Calculated properties

PBEsol gives ordered Sc0.2Al0.8N [#71] (ε_biax = -1.2% in the (001) plane) a strong-absorption onset (α = 10 μm⁻¹) of 3.917 eV, a reflectance at 589 nm of 21.19 %, a refractive index n (λ = 589 nm) of 2.705, an extinction coefficient k at 589 nm of 0.046, a refractive index n (λ = 193 nm) of 2.902 and an extinction coefficient k at 193 nm of 0.791. When Sc0.2Al0.8N (wurtzite, P63mc) is measured, the refractive index is 2.124 (film, at 1550 nm, in the basal plane, prism coupling).
SOGGA predicts that KAs4N3O6 [#191] has a strong-absorption onset (α = 10 μm⁻¹) of 3.849 eV, a reflectance at 589 nm of 13.14 %, a refractive index n (λ = 589 nm) of 2.137, an extinction coefficient k at 589 nm of 0.000, a refractive index n (λ = 193 nm) of 2.066 and an extinction coefficient k at 193 nm of 1.382.
r2SCAN predicts that SrPb2Te3 [#164] has a strong-absorption onset (α = 10 μm⁻¹) of 2.174 eV, a reflectance at 589 nm of 43.37 %, a refractive index n (λ = 589 nm) of 4.839, an extinction coefficient k at 589 nm of 0.299, a refractive index n (λ = 193 nm) of 0.914 and an extinction coefficient k at 193 nm of 1.304.
PBEsol gives In2TaNbO8 [P2] a strong-absorption onset (α = 10 μm⁻¹) of 3.864 eV, a reflectance at 589 nm of 17.44 %, a refractive index n (λ = 589 nm) of 2.434, an extinction coefficient k at 589 nm of 0.000 and a refractive index n (λ = 193 nm) of 1.861.
PBEsol gives Mg2LaTaO6 [#148] (at p = 7.5 GPa) a strong-absorption onset (α = 10 μm⁻¹) of 4.547 eV, a reflectance at 589 nm of 14.17 %, a refractive index n (λ = 589 nm) of 2.208, an extinction coefficient k at 589 nm of 0.000, a refractive index n (λ = 193 nm) of 2.219 and an extinction coefficient k at 193 nm of 1.222.
DD-PBE0 gives ZnO2 [Pa-3] a strong-absorption onset (α = 10 μm⁻¹) of 5.336 eV, a reflectance at 589 nm of 8.380 %, a refractive index n (λ = 589 nm) of 1.815, an extinction coefficient k at 589 nm of 0.000, a refractive index n (λ = 193 nm) of 1.999 and an extinction coefficient k at 193 nm of 0.272.
r2SCAN gives BiInO3 [Pna21] (+0.75% biaxial strain in the (100) plane) a strong-absorption onset (α = 10 μm⁻¹) of 3.607 eV, a reflectance at 589 nm of 17.77 %, a refractive index n (λ = 589 nm) of 2.457, an extinction coefficient k at 589 nm of 0.000, a refractive index n (λ = 193 nm) of 2.007 and an extinction coefficient k at 193 nm of 1.493.
DD-r2SCANH gives 2H delafossite AgAlO2 (ε_biax = +2.4% in the (11-20) plane) a strong-absorption onset (α = 10 μm⁻¹) of 4.761 eV, a reflectance at 589 nm of 13.70 %, a refractive index n (λ = 589 nm) of 2.175, an extinction coefficient k at 589 nm of 0.000, a refractive index n (λ = 193 nm) of 1.587 and an extinction coefficient k at 193 nm of 1.552.